First-principles data

Crystal; Symmetry; Case; Method; Remark; Top optical phonon [cm⁻¹]; observed
Zn₂PBr; I4̄2d; -; PBEsol; without LO-TO splitting; 409; -
cinnabar (HgS); P3221; -; PBEsol+D3; without LO-TO splitting; 313; highest zone-centre phonon 342 cm⁻¹ (Raman and infrared spectroscopy)
MgTiRhGa; F-43m; -; PBEsol; without LO-TO splitting; 341; -
LaMoN₃; Pmc2₁; -; r²SCAN; without LO-TO splitting; 930; -
NbS₂; R3̄m; at 1.5 GPa; GFN1-xTB (tight binding); without LO-TO splitting; 365; NbS2 (3-layer polytype, R3m) at ambient pressure: highest zone-centre phonon 450 cm⁻¹ (Raman spectroscopy)
Mn₅Ga; Cmmm; -; PBEsol; without LO-TO splitting; 320; -
SrTiF₆; Fm3̄m; -; SevenNet-0 (machine-learned potential); without LO-TO splitting; 621; -
IrSnTe; P21/c; -4.5% biaxial strain in the (001) plane, other dimensions held; PET-OMat-S (machine-learned potential); without LO-TO splitting; 247; -